Calculated properties

[r2SCAN] indium arsenate (space group No. 63), substitutional tin on the indium site (SnIn), 1 in 8: lattice constant a = 5.612 Å, lattice parameter b = 8.224 Å, unit-cell edge length c = 6.862 Å, average nearest-neighbor distance at the 6-coordinate dopant site = 2.115 Å, change in cell volume per atom = 0.746 %
[r2SCAN] diiron silicide (space group No. 164), substitutional antimony on the silicon site (SbSi), 16.7% Sb: lattice constant a = 4.049 Å, unit-cell edge length c = 4.979 Å, average nearest-neighbor distance at the 8-coordinate dopant site = 2.589 Å, change in cell volume per atom = 11.10 %
[r2SCAN] Sr2PdGa10 (space group I4/mmm): lattice constant a = 4.385 Å, unit-cell edge length c = 26.98 Å
[PBEsol] TiNb2Mn3 (space group P4/mmm): lattice constant a = 3.000 Å, unit-cell edge length c = 8.978 Å, mass density = 8.190 g cm⁻³, average distance from each atom to its closest neighbor = 2.591 Å, mean separation ⟨d⟩ between niobium and its 8 closest neighbors = 2.601 Å
[r2SCAN] TaIrGe (space group F-43m): lattice constant a = 5.984 Å, mass density = 13.82 g cm⁻³, average distance from each atom to its closest neighbor = 2.591 Å, min. internuclear distance = 2.591 Å; vs experiment: a = 5.966 Å (cubic half-Heusler (LiAlSi-type), powder XRD)
[r2SCAN] Ga4Al3P4As3 (space group No. 160): lattice constant a = 3.925 Å, unit-cell edge length c = 67.34 Å
[r2SCAN] PdNi4In (space group No. 216): lattice constant a = 6.715 Å
[r2SCAN] V3Cr (space group No. 123), substitutional manganese on the chromium site (Mn_Cr), 1 in 8: lattice constant a = 2.921 Å, unit-cell edge length c = 5.943 Å, average nearest-neighbor distance at the 8-coordinate dopant site = 2.497 Å, change in cell volume per atom = -0.330 %
[r2SCAN] D022 NbAl3 (space group I4/mmm), Re substituting for Nb, 1 in 9: lattice constant a = 3.828 Å, unit-cell edge length c = 8.513 Å, average nearest-neighbor distance at the 12-coordinate dopant site = 2.797 Å, change in cell volume per atom = -1.059 %
[r2SCAN] BaMgGa (space group P4/nmm), Si substituting for Ga, 1 in 8: lattice constant a = 4.755 Å, unit-cell edge length c = 8.026 Å, average nearest-neighbor distance at the 4-coordinate dopant site = 2.817 Å, change in cell volume per atom = -0.967 %
[r2SCAN] Ca3Cu4Ga4 (space group I-43m): lattice constant a = 7.472 Å
[r2SCAN] ZrNbCN (space group No. 156), substitutional tantalum on the zirconium site (TaZr) (site 3 of 3), 1 in 12: lattice constant a = 3.127 Å, unit-cell edge length c = 16.58 Å, average nearest-neighbor distance at the 6-coordinate dopant site = 2.246 Å, change in cell volume per atom = -0.608 %
[PBEsol] Sc2Mn3Fe (space group No. 194), substitutional tantalum on the scandium site (TaSc), 1 in 12: lattice constant a = 4.747 Å, unit-cell edge length c = 8.112 Å, average nearest-neighbor distance at the 16-coordinate dopant site = 2.836 Å, change in cell volume per atom = -0.559 %
[r2SCAN] VWGeSi3 (space group No. 38): lattice constant a = 4.521 Å, lattice parameter b = 4.536 Å, unit-cell edge length c = 7.878 Å
[HSE06] CsKLu2P2O (space group No. 107): lattice constant a = 6.409 Å, lattice parameter b = 6.410 Å, unit-cell edge length c = 18.11 Å, mass density = 5.356 g cm⁻³, average distance from each atom to its closest neighbor = 2.710 Å, mean separation ⟨d⟩ between cesium and its 14 closest neighbors = 3.910 Å
[r2SCAN+rVV10] MnPtSe4 (space group No. 12) (remark: not the ground state): lattice constant a = 12.69 Å, lattice parameter b = 3.662 Å, unit-cell edge length c = 6.301 Å, mass density = 7.384 g cm⁻³, average distance from each atom to its closest neighbor = 2.501 Å, ∠(a, c) of the conventional cell = 119.6 degrees
[r2SCAN] beta-tungsten, substitutional yttrium atom (YW) (14-fold site), 1 in 32: lattice constant a = 5.078 Å, average nearest-neighbor distance at the 14-coordinate dopant site = 2.995 Å, change in cell volume per atom = 1.518 %
[r2SCAN] NaBrF2 (space group No. 194), substitutional tellurium on the bromine site (TeBr), 1 in 8: lattice constant a = 3.733 Å, unit-cell edge length c = 11.93 Å, average nearest-neighbor distance at the 2-coordinate dopant site = 2.156 Å, change in cell volume per atom = 0.733 %
[r2SCAN] Hf4InC2Sb (space group No. 187): lattice constant a = 3.358 Å, unit-cell edge length c = 14.30 Å, mass density = 11.59 g cm⁻³, average distance from each atom to its closest neighbor = 2.477 Å, min. internuclear distance = 2.281 Å
[HSE06] TeSO4 (space group No. 9), substitutional chlorine on the oxygen site (ClO) (site 2 of 4), 1 in 16: lattice constant a = 8.381 Å, lattice parameter b = 12.62 Å, unit-cell edge length c = 4.623 Å, ⟨d_NN⟩ at the dopant site = 2.341 Å, change in cell volume per atom = 9.675 %
[r2SCAN] Mg3ZnAl3 (space group P63/m): lattice constant a = 7.869 Å, unit-cell edge length c = 4.726 Å, mass density = 2.873 g cm⁻³, average distance from each atom to its closest neighbor = 2.871 Å, min. internuclear distance = 2.846 Å
[r2SCAN] calcium hexafluorotitanate (space group No. 225): lattice constant a = 8.257 Å, mass density = 2.382 g cm⁻³, average distance from each atom to its closest neighbor = 1.922 Å, mean separation ⟨d⟩ between calcium and its 6 closest neighbors = 2.254 Å
[r2SCAN] Au4InGa2 (space group No. 166): lattice constant a = 4.234 Å, unit-cell edge length c = 27.61 Å, mass density = 12.11 g cm⁻³, average distance from each atom to its closest neighbor = 2.679 Å, min. internuclear distance = 2.555 Å
[r2SCAN] ScAg8Zn2 (space group No. 12): lattice constant a = 14.60 Å, lattice parameter b = 4.007 Å, unit-cell edge length c = 6.726 Å, mass density = 9.249 g cm⁻³, average distance from each atom to its closest neighbor = 2.769 Å, ∠(a, c) of the conventional cell = 108.6 degrees
[r2SCAN] Ga5AlP4As2 (space group No. 6): lattice constant a = 6.771 Å, lattice parameter b = 3.908 Å, unit-cell edge length c = 9.565 Å
[r2SCAN] Cd2Hg4ZnTe7 (space group No. 8): lattice constant a = 7.960 Å, lattice parameter b = 4.595 Å, unit-cell edge length c = 26.48 Å
[r2SCAN] MgHg5SeTe5 (space group No. 8), substitutional thallium on the mercury site (TlHg) (site 4 of 5), 20% Tl: lattice constant a = 20.14 Å, lattice parameter b = 4.631 Å, unit-cell edge length c = 9.333 Å, average nearest-neighbor distance at the 4-coordinate dopant site = 2.997 Å, change in cell volume per atom = 3.643 %
[r2SCAN] Fr2LuAgBr6 (space group No. 139), substitutional iodine on the bromine site (IBr), 1 in 18: lattice constant a = 7.954 Å, unit-cell edge length c = 11.32 Å, average nearest-neighbor distance at the 2-coordinate dopant site = 2.957 Å, change in cell volume per atom = 1.434 %
[PBEsol] U2Ni2Sn (space group No. 127): lattice constant a = 6.665 Å, unit-cell edge length c = 4.031 Å, mass density = 13.21 g cm⁻³, average distance from each atom to its closest neighbor = 2.605 Å, min. internuclear distance = 2.578 Å; vs experiment: a = 7.236, c = 3.643 Å (Mo2FeB2 type, powder, X-ray diffraction)
[r2SCAN] ordered In0.75Ga0.25As (space group No. 6): lattice constant a = 6.963 Å, lattice parameter b = 4.225 Å, unit-cell edge length c = 7.339 Å
[r2SCAN] wurtzite BeO (space group P63mc), Co substituting for Be, 1 in 36: lattice constant a = 2.708 Å, unit-cell edge length c = 4.395 Å, average nearest-neighbor distance at the 4-coordinate dopant site = 1.883 Å, change in cell volume per atom = 1.872 %
[PBEsol] CaMg2La (space group Fm-3m), Sc substituting for Ca, 1 in 8: lattice constant a = 7.789 Å, average nearest-neighbor distance at the 8-coordinate dopant site = 3.266 Å, change in cell volume per atom = -1.745 %